* Sn2Si7C [R3m], B-on-C substitution (B_C), 1/4 substitution: N12 near-Fermi-level density of states (DOS, window half-width ≈ 0.4 eV) 0.081 states/eV per atom
* Mn3WO6 [R3]: r2SCAN+rVV10 largest on-site spin moment 4.247 μ_B [measured: ordered moment 4.4 μB (Ni3TeO6-type, for Mn, 5 K, neutron powder diffraction)]
* Pb4F7I [Cmcm]: hybrid DFT (HSE06) cell parameter a 6.140 Å, cell length b 25.40 Å, lattice constant c 6.017 Å [measured: a = 6.07, c = 25.077 Å (orthorhombic low-temperature ferroelastic phase, Bmmb, 296 K, Bmmb setting, single crystal X-ray diffraction, on the paper's own axes)]
* Y2Co2Ga [Cmmm]: MACE-MPA-0 (machine-learned potential) min. optical phonon freq. at Γ (imag. as negative) 100.4 cm⁻¹
* In3Al5N6P2 [P3m1], Zn-on-Al substitution (Zn_Al) (site 2 of 5), 1/15 substitution: r2SCAN+SOC near-Fermi-level density of states (DOS, window half-width ≈ 0.4 eV) 0.067 states/eV per atom
* Ba2CoB2O6 (100) [C2/m], d_slab = 12.5 Å: HISS (remark: not the ground state) calculated band gap 4.63 eV
* Sr2AuAl [R3m], neutral Al antisite on the Au site (Al_Au), 52-atom simulation cell: DFT-LDA near-Fermi-level density of states (DOS, window half-width ≈ 0.4 eV) 0.767 states/eV per atom
* Hf2TiN2 [C2/m], (001) surface, 22.5 Å film: MS1 work function 3.06 eV
* TiMoSi2C4 [P3m1]: vdW-DF3-opt1 near-Fermi-level density of states (DOS, window half-width ≈ 0.4 eV) 0.357 states/eV per atom
* PdNi2S4 [I41/amd], neutral Ni antisite on the Pd site (Ni_Pd), 28-atom simulation cell: DFT-LDA near-Fermi-level density of states (DOS, window half-width ≈ 0.4 eV) 0.599 states/eV per atom
* AgGa4Al3 (010) [C2/m], d_slab = 4.3 Å: optB88-vdW work function 4.34 eV
* HfTaW2Si2 (110) [Fmm2], d_slab = 8.7 Å: HISS near-Fermi-level density of states (DOS, window half-width ≈ 0.2 eV) 0.507 states/eV per atom
* CaAg2SnS4 [I-42m], neutral Ca self-interstitial (Ca_i), relative to the pure elements, supercell of 32 atoms: DFT (r2SCAN) defect formation energy -2.20 eV
* Co3Al3Si [R-3m], neutral Si self-interstitial (Si_i), relative to the pure elements, supercell of 28 atoms: BLYP (remark: doubtful: it includes the strain energy of another functional's geometry) defect formation energy 1.09 eV
* Cs2CuMnCl6 [I4/mmm]: DFT (r2SCAN) mean atomic volume 25.8 Å^3/atom
* ZnS [P3m1], Ir substituting for Zn (site 1 of 8), 12.5% Ir: DFT (r2SCAN) cell parameter a 3.751 Å, lattice constant c 25.24 Å, ⟨d⟩ from the doped site to its 4 NNs 2.331 Å, relative change in mean atomic volume -1.839 %